DFT results

Eu2PI [R-3m, no. 166], (11-20)-oriented surface, film thickness 8.5 Å; hybrid DFT (HSE06); IP: 3.44 eV
MgPb4Se5 [C2/m]; DFT-PBEsol; mean atomic volume: 26.8 Å^3/atom
SnZnSSe [P3m1], sheet, 1 layer; rVV10 (remark: doubtful); IP: 5.84 eV
TiSnPt2S8 [P2/m, no. 10], neutral antisite Sn on the S sublattice (site 4 of 4), 24-atom supercell, referenced to the pure elements; r2SCAN+rVV10; E_form: 1.00 eV
Be3HgZn2Te6 [P3m1, no. 156], Cl atom occupying a Te lattice site (next to 3 Be and 1 Zn), site fraction 1/18; hybrid DFT (HSE06); calculated largest energy gap near the Fermi level: 1.163 eV; calculated occupied-unoccupied gap: 0.000 eV
Ca3Pd2Au7 [C2/m, no. 12], Zr atom occupying a Ca lattice site (20-fold site), site fraction 1/9; vdW-DF-C09 (remark: doubtful: it includes the strain energy of another functional's geometry); substitution energy: 1.90 eV
KCdCO3F [P-6c2]; r2SCAN+rVV10; calculated largest energy gap near the Fermi level: 3.645 eV; calculated occupied-unoccupied gap: 3.645 eV; vs experiment: KCdCO3F (P-6m2): optical gap = 5.11 eV (powder, diffuse reflectance)
Ni3CuAl3 [R3m, no. 160]; hybrid DFT (HSE06); calculated VBM–CBM gap: 0.00 eV
Ti3WNi2 [P4/mmm, no. 123], (110)-oriented surface, film thickness 8.7 Å; hybrid DFT (HSE06) (remark: doubtful: it includes the strain energy of another functional's geometry); surface energy γ: 2.26 J/m2
LaPbSbO6 [P312, no. 149], (11-20)-oriented surface, film thickness 5.5 Å; r2SCAN+rVV10; IP: 7.08 eV
La4Ag3Cu [P4/mmm], (110) surface, 7.8 Å film; DFT-PBEsol; WF: 3.01 eV
PbO2 [Pnma, no. 62], Cu atom occupying a Pb lattice site, site fraction 1/8; DFT (r2SCAN); lattice constant a: 8.288 Å; b-axis lattice constant: 3.417 Å; lattice parameter c: 5.551 Å; mean distance between the dopant and its 7 nearest neighbours: 2.136 Å; relative change in volume per atom: -1.970 %
AgBO2 [I-42d, no. 122], P atom occupying an O lattice site, site fraction 1/16; N12 (remark: doubtful: it includes the strain energy of another functional's geometry); substitution energy: 3.37 eV
MnCo3 [P-6m2, no. 187], (11-20)-oriented surface, film thickness 3.7 Å; DFT-PBEsol (remark: doubtful: the cells may differ in a second way, such as a distortion that only some of them made, so their differences needn't come from the stated change); WF: 4.20 eV
FePtCu2 [I-4m2, no. 119]; SevenNet-0 (machine-learned potential); bulk modulus B0: 156 GPa
La2H5 [I41/amd, no. 141], (110)-oriented surface, film thickness 5.8 Å; HISS; WF: 2.04 eV
Ti2Ru3Ni2Al3 [C2/m, no. 12], (110)-oriented surface, film thickness 8.0 Å; hybrid DFT (HSE06); WF: 4.41 eV
Ca2Zn3In [Cm, no. 8], Ga atom occupying an In lattice site, site fraction 1/4; DFT-PBEsol; mean density of states in a window of roughly ±0.4 eV centred on EF: 0.479 states/eV per atom
RbTlI2 [R3m, no. 160], Pb atom occupying a Tl lattice site, site fraction 1/7; hybrid DFT (HSE06); substitution energy: 1.83 eV
tetragonal Mg2CoH5, neutral H monovacancy (site 2 of 2), 32-atom supercell, referenced to the pure elements; DFT (r2SCAN); E_form: 1.15 eV
Ag5Cu3 [Cm, no. 8], neutral Ag monovacancy (site 2 of 4), supercell of 32 atoms; DFT-PBEsol; mean density of states in a window of roughly ±0.4 eV centred on EF: 0.288 states/eV per atom
HBiSe2O6 [Cc, no. 9], 2D slab, layer count 2; HSEsol+SOC (remark: doubtful); electron affinity (EA): 2.87 eV
BaSrSn3O8 [Cm]; N12; hole effective mass mh* harmonically averaged over directions: 2.821 mₑ; formation energy referenced to the C2/m phases of Ba2Sn3O8 and Sr2Sn3O8: 7.039 meV per atom
InAl3P3As [C2, no. 5], neutral Al monovacancy (next to 1 As and 3 P), supercell of 48 atoms; DFT-PBEsol; calculated occupied-unoccupied gap: 0.107 eV